Computed values

InTe [R3m], sheet, 1 layer
functional: DFT-r2SCAN
conduction band minimum below the vacuum level: 3.8 eV

diamond-cubic Ge [Fd-3m], (001) surface, 12.8 Å film, hydrogen-capped
functional: r²SCAN+D3(BJ)
conduction band minimum below the vacuum level: 3.4 eV

ordered Mg0.5Zn0.5Br2 [C2/m], two-dimensional structure, 1-layer-thick film
functional: HSE06@PBE
conduction band minimum below the vacuum level: 3.3 eV

bismuth(III) selenide (Bi2Se3) [Pnma], (100) face, 17.5 Å thick layer
functional: HSE06@PBE
conduction band minimum below the vacuum level: 4.1 eV

cubic boron nitride (110) surface, 6.4 Å thick layer
functional: DFT-PBEsol
conduction band minimum below the vacuum level: 4.4 eV
lab value: BN (cubic, F-43m): electron affinity = -0.3 eV

SiCO4 (110) surface [C222_1], 13.3 Å thick layer
functional: PBE+D3(BJ)
conduction band minimum below the vacuum level: 5.3 eV

In2Al3As5 [I-4m2], (100) surface, 6.2 Å film
functional: DFT-PBEsol
conduction band minimum below the vacuum level: 5.0 eV

Sb8TeS11, sheet
functional: HSE06@PBE
remark: doubtful
conduction band minimum below the vacuum level: 3.9 eV

zincblende indium(III) nitride (110) surface, 12.5 Å thick layer
functional: PBE+rVV10L
conduction band minimum below the vacuum level: 4.9 eV
lab value: InN (P63mc): electron affinity = 5.8 eV (approximate)

stishovite (silicon dioxide), (100) face, 6.4 Å thick layer
functional: r²SCAN+D3(BJ)
conduction band minimum below the vacuum level: 3.9 eV
lab value: SiO2 (phase not stated): electron affinity = 0.9 eV

gallium(III) nitride (GaN), (10-10) face, 8.3 Å thick layer
functional: PBE0@PBE
conduction band minimum below the vacuum level: 3.3 eV
lab value: electron affinity = 4.06 eV ((10-10) face, scanning tunnelling spectroscopy in vacuum)

ordered Mg0.5Cd0.5Se (11-20) surface [P3m1], 4.3 Å thick layer
functional: DFT-PBEsol
conduction band minimum below the vacuum level: 3.5 eV

ordered Mg0.25Zn0.75O (11-20) surface [P3m1], 6.6 Å thick layer
functional: PBE+D3
conduction band minimum below the vacuum level: 4.2 eV

ordered Ga0.4Al0.6As0.8Sb0.2 (11-20) surface [R3m], 8.2 Å thick layer
functional: PBE+D3
conduction band minimum below the vacuum level: 4.0 eV

gallium(III) arsenide (GaAs), (110) face, 16.1 Å thick layer
functional: DFT-r2SCAN
conduction band minimum below the vacuum level: 4.0 eV
lab value: electron affinity = 4.07 eV (single crystal, (110) face, photoelectric threshold minus gap)

wurtzite AlAs [P63mc], (10-10) surface, 10.4 Å film
functional: LAK
conduction band minimum below the vacuum level: 3.5 eV
lab value: AlAs (zincblende, F-43m): electron affinity = 3.5 eV (298 K)

bismuth oxytelluride (Bi2O2Te) [I4/mmm], (101) face, 7.6 Å thick layer
functional: PBE+D4
conduction band minimum below the vacuum level: 3.1 eV

BiSbS3 [R3m], two-dimensional structure, 1-layer-thick film
functional: PBE+D3(BJ)
remark: doubtful
conduction band minimum below the vacuum level: 5.2 eV

monoclinic copper germanium sulfide (010) surface, 11.2 Å thick layer
functional: DFT-r2SCAN
conduction band minimum below the vacuum level: 4.4 eV

ordered As2Se1.5S1.5, two-dimensional structure
functional: DFT-HSE06
remark: doubtful
conduction band minimum below the vacuum level: 3.5 eV

ordered In0.5Al0.5P0.5As0.5 (11-20) surface [R3m], 6.1 Å thick layer
functional: DFT-r2SCAN
conduction band minimum below the vacuum level: 4.8 eV

InGaO3 [R-3], (0001) surface, 14.1 Å film
functional: DFT-PBEsol
conduction band minimum below the vacuum level: 4.5 eV

magnesium germanium arsenide (MgGeAs2) [Pna2_1], (010) face, 4.2 Å thick layer
functional: PBE+D3(BJ)
conduction band minimum below the vacuum level: 4.0 eV

Sn2GeSeTe2 (11-20) surface [P3m1], 6.5 Å thick layer
functional: WC
conduction band minimum below the vacuum level: 4.0 eV